1. CaF2-type NiSi2: DFT-LDA (remark: without LO-TO splitting) ω_max(Γ) 335 cm⁻¹
2. KNaNiF4 in I4mm, -2% uniaxial strain along [110]: PW91 largest atomic spin magnetic moment 1.688 μB
3. NiBe3KF9 in #188: r2SCAN meta-GGA net magnetization 0.1 μ_B/atom
4. HgCd4S5 in #119: DFT (PBE) V/N 26 Å³/atom
5. AlGaInP3 in #156: optB88-vdW V/N 23 Å³/atom
6. Al3AsSb2 in #156, +1.5% biaxial strain in the (11-20) plane: GW (G₀W₀@PBE) calculated direct band gap 0.910 eV
7. fluorite-type SnO2: SevenNet-l3i5 (machine-learned potential) Hill-averaged shear modulus G_H 43.34 GPa, isotropic Young's modulus in the Voigt–Reuss–Hill (VRH) scheme 120.7 GPa, c11 448.6 GPa, c12 54.91 GPa, c44 3.54 GPa, isotropic Poisson ratio (VRH) 0.392 [observed: SnO2 (P42/mnm): shear modulus 101 GPa (single crystal, Voigt-Reuss-Hill average of ultrasonic elastic constants), Young's modulus 263 GPa (298 K), Poisson's ratio 0.291 (polycrystal, 293 K)]
8. Hf2ZrSSe5 in #156: rVV10 calculated band-gap energy 0.4 eV
9. ScZnInO4 in R3m, +4.5% shear strain between [0001] and [1-100]: DFT-LDA strain energy per atom 4.117 meV atom⁻¹, shear component of the stress tensor 2.384 GPa
10. dhcp Co: DFT (PBE) net magnetization 1.6 μ_B/atom [observed: Co (phase not stated): saturation moment per atom 1.72 μB (saturation, low temperature)]
11. SnSi5 in #164: DFT (PBEsol) DOS within ~0.4 eV of E_F 0.104 states/eV per atom
12. fluorite-type CoSi2 in #225: r2SCAN meta-GGA V/N 13 Å³/atom [observed: volume 12.87 Å³/atom (diffraction)]
13. Mo2S3Se in #31: GFN1-xTB (tight binding) (remark: doubtful: it relaxed to a cell whose proportions differ from the given one's by over 8%) V/N 18 Å³/atom
14. GaIn3O6 in #146, -1.2% biaxial strain in the (0001) plane: r2SCAN+D3(BJ) V/N 12 Å³/atom
15. Cu2TaTi in #47, on the lattice of TiTaAl2: DFT (PBEsol) average nearest-neighbour interatomic distance 2.786 Å, avg. NN distance at the Cu site (12 neighbors) 2.831 Å
16. InScN2 in P3m1, -2% uniaxial strain along [1-100]: DFT (PBEsol) strain energy per atom 2.540 meV atom⁻¹, uniaxial normal stress (compression negative) -2.660 GPa
17. In2GaAs2Sb in P3m1, +1.8% shear strain between [1-100] and [0001]: DFT-LDA DOS within ~0.2 eV of E_F 0.070 states/eV per atom
18. MoCrN2 in #164, on the lattice of NbMoN2: PW91 net magnetization 0.3 μ_B/atom
19. Sn2SSe3 in #10, +2.4% biaxial strain in the (001) plane: r2SCAN+rVV10 harmonic mean of the directional hole effective masses 0.498 mₑ
20. Co9GdAs2 in #141: PBE+U unit-cell edge length a 9.790 Å, unit-cell parameter c 6.372 Å
21. Ru3LaSi2 in #191, started as P63/m: DFT-LDA (remark: doubtful: it includes the strain energy of another functional's geometry) formation energy -0.6 eV atom⁻¹
22. ZnMgO2 in #115, +1.5% biaxial strain in the (001) plane: optB88-vdW strain energy per atom 1.741 meV atom⁻¹, mean in-plane stress σ_∥ (positive = tensile) 1.293 GPa
23. Ga2In3N5 in #160: PET-OMAD-S (machine-learned potential) Hill-averaged shear modulus G_H 62.60 GPa, isotropic Young's modulus in the Voigt–Reuss–Hill (VRH) scheme 164.1 GPa, c11 237.5 GPa, c12 97.53 GPa, c13 85.80 GPa, c33 289.3 GPa
24. wurtzite AlN, -3% biaxial strain in the (11-20) plane: PBE+D3(BJ) V/N 10 Å³/atom [observed: unstrained AlN (P63mc): volume 10.43 Å³/atom (diffraction)]